Calculated properties

| Crystal | Space group | Method | Cell volume per atom [Å3/atom] | measured |
|---|---|---|---|---|
| orthorhombic MnTh2N3 | No. 71 | r²SCAN | 14 | - |
| tetragonal NaInTe2 | No. 140 | r2SCAN+rVV10 | 31 | volume 31.53 Å³/atom (diffraction) |
| Li2AuBi | F-43m | r2SCAN+rVV10 | 19 | volume 18.38 Å³/atom (diffraction) |
| tetragonal Na2MgGeO4 | No. 82 | r²SCAN | 13 | - |